First-principles data

We ran PBEsol on ordered Zr$_{0.5}$Ti$_{0.5}$Si [Pmc2$_1$, No. 26] and found that its cell length a is 3.702 Å, its b-axis lattice constant is 5.137 Å, its c is 6.737 Å, its crystallographic density D$_x$ is 5.061 g cm⁻³, its average nearest-neighbour interatomic distance is 2.530 Å and its minimum atomic pair distance r$_{min}$ is 2.422 Å.

We ran PBEsol on Ni$_2$CuSn [Ama2, No. 40] and found that its cell length a is 4.237 Å, its b-axis lattice constant is 9.222 Å, its c is 5.252 Å, its crystallographic density D$_x$ is 9.699 g cm⁻³, its average nearest-neighbour interatomic distance is 2.531 Å and its minimum atomic pair distance r$_{min}$ is 2.502 Å.

We ran PBEsol on a (11-20)-oriented slab of MgLu (around 10 Å in thickness) and found that its calculated band-gap energy is 0.00 eV.

When a (11-20)-oriented slab of ordered Cs$_{0.5}$Rb$_{0.5}$I (thickness ≈ 11 Å, indexed as {110} in the underlying cubic cell, Tl substituted for the outermost Rb) is calculated with PBE, the electron affinity is 1.86 eV.

When ordered Sn$_{0.0625}$Si$_{0.4375}$Ge$_{0.5}$ [P1, No. 1] is calculated with PBE, the calculated widest DOS gap near the Fermi level E$_F$ is 0.398 eV and the calculated energy separation between the highest filled and lowest empty states is 0.398 eV.

We ran revPBE on a (100)-oriented hafnium(IV) silicate surface [Pmn2$_1$, No. 31] (d$_{slab}$ = 8.9 Å) and found that its ionization potential (IP) is 5.37 eV.

We ran r2SCAN on the (100) surface of MnP-type NiSi [Pnma] (12.7 Å film) and found that its calculated band-gap energy is 0.00 eV. As measured, bulk NiSi (Pnma) has a band gap of 0 eV (a metal, no gap).

We ran PBEsol on Si$_\text{N}$ (site 2 of 4) in YSc$_4$GaN$_6$ [P2/m, No. 10] (site fraction 1/12) and found that its cell length a is 5.446 Å, its b-axis lattice constant is 3.275 Å, its c is 8.385 Å, its average distance from the dopant site to its 6 nearest neighbors is 2.623 Å and its relative change in volume per atom is 8.495 %.

We ran PET-OMat-S (machine-learned potential) on a (0001)-oriented GaAlO$_3$ surface [R-3, No. 148] (d$_{slab}$ = 17.7 Å) and found that its surface energy is 0.92 J/m2.

When a (11-20)-oriented Na$_2$PdC$_2$ surface [P-3m1, No. 164] (d$_{slab}$ = 8.9 Å) is calculated with r2SCAN, the electron affinity is 2.90 eV.

We ran BLYP on BaAl$_2$P$_2$ [P6$_3$/mmc, No. 194] and found that its V/N is 26.3 Å³ per atom.

We ran EAM (force field) on Co2PtAl [Pmmm] and found that its lowest zone-center optical phonon frequency (negative if imaginary) is 106.1 cm-1.

When CuAl2O4 [Fd-3m] is calculated with WC (remark: doubtful), the average DOS within approximately ±0.4 eV of the Fermi level is 0.450 states/eV per atom and the spin polarisation near the Fermi level is -78.68 %.

We ran PBEsol on a (010)-oriented BiInS$_3$ surface [P2$_1$/m, No. 11] (d$_{slab}$ = 7.7 Å) and found that its average nearest-neighbour interatomic distance is 2.500 Å, its film thickness (nucleus to nucleus) is 6.754 Å and its minimum atomic pair distance r$_{min}$ is 2.398 Å.

We ran AM05 on Si$_\text{N}$ in trizirconium tetranitride [I4$_1$/amd, No. 141] (site fraction 1/16) (remark: doubtful: it includes the strain energy of another functional's geometry) and found that its substitution energy is 4.56 eV.

When a sheet of Ge2P2Te [P-3m1] (1 layer) is calculated with PBE+D3(BJ), the enthalpy of formation is 0.19 eV atom⁻¹.

We ran revPBE+D3(BJ) on ordered Zn$_{0.4}$Cd$_{0.6}$S$_{0.6}$Se$_{0.4}$ [Cm, No. 8] and found that its average electron effective mass is 0.11 m₀.

We ran rev-vdW-DF2 on neutral V$_\text{Sn}$ (site 2 of 2) in Sn$_2$SiGe$_3$ [P3m1, No. 156] (24 atoms/cell) and found that its average DOS within approximately ±0.4 eV of the Fermi level is 0.284 states/eV per atom.

When neutral O$_\text{i}$ in wurtzite magnesium monoxide [P6$_3$mc, No. 186] (36 atoms/cell) is calculated with PBE+D3(BJ), the calculated widest DOS gap near the Fermi level E$_F$ is 3.302 eV and the calculated energy separation between the highest filled and lowest empty states is 3.302 eV. In the lab, undoped MgO (Fm-3m) shows a band gap of 7.7 eV (direct, optical).

We ran PBE on CoCuO$_4$ [Cmmm, No. 65] and found that its calculated band-gap energy is 0.00 eV.

We ran LDA on a sheet of Zn2PBr [R3m] (1 layer) and found that its cleavage energy is 0.20 J/m2.

When LaCrGe$_3$ [P6$_3$/mmc, No. 194] is calculated with PBEsol, the average DOS within approximately ±0.4 eV of the Fermi level is 0.398 states/eV per atom, the spin polarisation near the Fermi level is -15.12 % and the highest spin moment of any atom is 1.396 μB. As measured, it has an ordered moment of 1.22 μB (for Cr, by neutron diffraction).

We ran LDA on In$_2$AlP$_2$Sb [P-3m1, No. 164] and found that its average DOS within approximately ±0.4 eV of the Fermi level is 0.368 states/eV per atom.

When a (11-20)-oriented trigonal dititanium carbide surface [R-3m, No. 166] (d$_{slab}$ = 7.6 Å) is calculated with PBE+rVV10L, the average DOS within approximately ±0.2 eV of the Fermi level is 1.037 states/eV per atom.